DFT results

compound & space group & functional & mean atomic volume [Å^3/atom] & expt. \\
\hline
InSnI3 & C2/m & PBEsol & 39.0 & - \\
Ca$_{2}$YAg & P4mm & r2SCAN & 32.4 & - \\
Ti$_{2}$Mo$_{3}$ & C2/m & PET-OMAD-S (machine-learned potential) & 15.4 & - \\
Ag$_{2}$TeI$_{6}$ & P-31m & r2SCAN+D3(BJ) & 36.2 & - \\
BaSb2O6 & P-31m & LDA & 15.2 & volume = 15.59 Å³/atom (294 K, diffraction) \\
Hg$_{6}$Cd$_{2}$Se$_{3}$STe$_{4}$ & Pm & r2SCAN & 31.9 & - \\
Ta$_{4}$MoC$_{4}$ & I4/m & r2SCAN & 11.9 & - \\
Cu$_{2}$ZnO$_{4}$ & Fd-3m & PBEsol & 10.2 & - \\